Calculated properties

[r²SCAN, of the electrons alone, at long wavelengths] orthorhombic beryllium metaphosphate (BeP2O6) [Aea2, #41]: Δn = 0.013, refr. index = 1.436
[r²SCAN, of the electrons alone] GaTeI [Pnnm]: Δn = 0.387, refr. index = 2.585
[r²SCAN, of the electrons alone, at long wavelengths] orthorhombic zinc chloride: Δn = 0.022, refr. index = 1.727; vs measured: ZnCl2 (phase not stated): refractive index 1.687 (at 589 nm, uniaxial)
[r²SCAN, of the electrons alone, at long wavelengths] tetragonal Cu4TiS4 [I-42m, #121]: Δn = 0.011, refr. index = 3.045
[r²SCAN, of the electrons alone, at long wavelengths] trigonal Bi4CdTe7 [P-3m1, #164]: Δn = 0.726, refr. index = 4.704
[r²SCAN, of the electrons alone, at long wavelengths] monoclinic NbMoO5Cl [Pm, #6]: Δn = 0.172, refr. index = 2.088
[r²SCAN, of the electrons alone, at long wavelengths] hexagonal BaSrTh2N4 [P63/mmc, #194]: Δn = 0.117, refr. index = 2.724
[r²SCAN, of the electrons alone] monoclinic LiTe2Cl3 [C2/m, #12]: Δn = 0.707, refr. index = 2.519
[r²SCAN, of the electrons alone] tetragonal SrAl2Te4 [I422, #97]: Δn = 0.283, refr. index = 2.569
[r²SCAN, of the electrons alone, at long wavelengths] InTeCl [C2/m]: Δn = 0.415, refr. index = 2.360
[r²SCAN, of the electrons alone] trigonal rubidium hexafluorozirconate (Rb2ZrF6) [P-3m1, #164]: Δn = 0.020, refr. index = 1.482
[r²SCAN, of the electrons alone, at long wavelengths] reedmergnerite (NaSi3BO8): Δn = 0.014, refr. index = 1.572; vs measured: refractive index 1.565 (at 589 nm, middle principal value, immersion in white light)
[HSE06, of the electrons alone, at long wavelengths] cubic LiTl2YF6 [Fm-3m, #225]: Δn = 0.000, refr. index = 1.670
[r²SCAN, of the electrons alone, at long wavelengths] rucklidgeite (PbBi2Te4) [R-3m]: Δn = 0.657, refr. index = 4.990
[r²SCAN, of the electrons alone, at long wavelengths] rhombohedral Li3Ca2MgAs3 [R3m, #160]: Δn = 0.143, refr. index = 2.763
[r²SCAN, of the electrons alone, at long wavelengths] tetragonal BeAl2Po4 [I-4, #82]: Δn = 0.011, refr. index = 3.036
[HSE06, of the electrons alone, at long wavelengths] monoclinic CsYMo2O8 [P2/c, #13]: Δn = 0.045, refr. index = 1.788
[HSE06, of the electrons alone, at long wavelengths] monoclinic CuBO2 [Cc, #9]: Δn = 0.135, refr. index = 1.735
[HSE06, of the electrons alone, at long wavelengths] orthorhombic CsClF2 [Pnma, #62]: Δn = 0.140, refr. index = 1.486
[r²SCAN, of the electrons alone] orthorhombic LuSeCl [Pmmn, #59]: Δn = 0.467, refr. index = 2.140
[r²SCAN, of the electrons alone, at long wavelengths] trigonal Ba2AcN2Cl [P-3m1, #164]: Δn = 0.196, refr. index = 2.400
[r²SCAN, of the electrons alone, at long wavelengths] monoclinic Ti2O3(TeO3) [P21, #4]: Δn = 0.083, refr. index = 2.381
[r²SCAN, of the electrons alone, at long wavelengths] NaGaCl4 [I-42m]: Δn = 0.006, refr. index = 1.625
[r²SCAN, of the electrons alone] trigonal Ba2SeCl2 [P-3m1, #164]: Δn = 0.058, refr. index = 1.889
[r²SCAN, of the electrons alone, at long wavelengths] defect chalcopyrite cadmium indium selenide [I-4, #82]: Δn = 0.012, refr. index = 2.592
[r²SCAN, of the electrons alone, at long wavelengths] trigonal Ga3AsO6 [P-3, #147]: Δn = 0.100, refr. index = 1.949
[r²SCAN, of the electrons alone, at long wavelengths] SiO2 [I4/m]: Δn = 0.002, refr. index = 1.468; vs measured: SiO2 (quartz (amethyst), P3121): size of the birefringence 0.009 (single crystal); SiO2 (quartz, P3121): refractive index 1.5442 (at 589 nm, 293 K)
[r²SCAN, of the electrons alone, at long wavelengths] tetragonal tin monosulfide (SnS) [I41/amd, #141]: Δn = 0.879, refr. index = 4.080; vs measured: SnS (orthorhombic): refractive index 3.6 (single crystal, infrared, extrapolated to zero wavelength, excluding lattice and free-carrier parts, infrared reflection)
[r²SCAN, of the electrons alone, at long wavelengths] Bi2ThB2O8 [R-3m]: Δn = 0.070, refr. index = 2.380
[r²SCAN, of the electrons alone] tetragonal lead iodide (PbI2) [P42/nmc, #137]: Δn = 0.120, refr. index = 2.516; vs measured: PbI2 (P-3m1): refractive index 2.7
[r²SCAN, of the electrons alone, at long wavelengths] hexagonal Ba2(NO3)(OH)3 [P-62m, #189]: Δn = 0.050, refr. index = 1.667; vs measured: size of the birefringence 0.08 (at 589.6 nm, retardation in a polarizing microscope)
[HSE06, of the electrons alone, at long wavelengths] nadorite (PbSbO2Cl): Δn = 0.105, refr. index = 2.220; vs measured: refractive index 2.35 (nadorite, single crystal, at 671 nm, lithium light)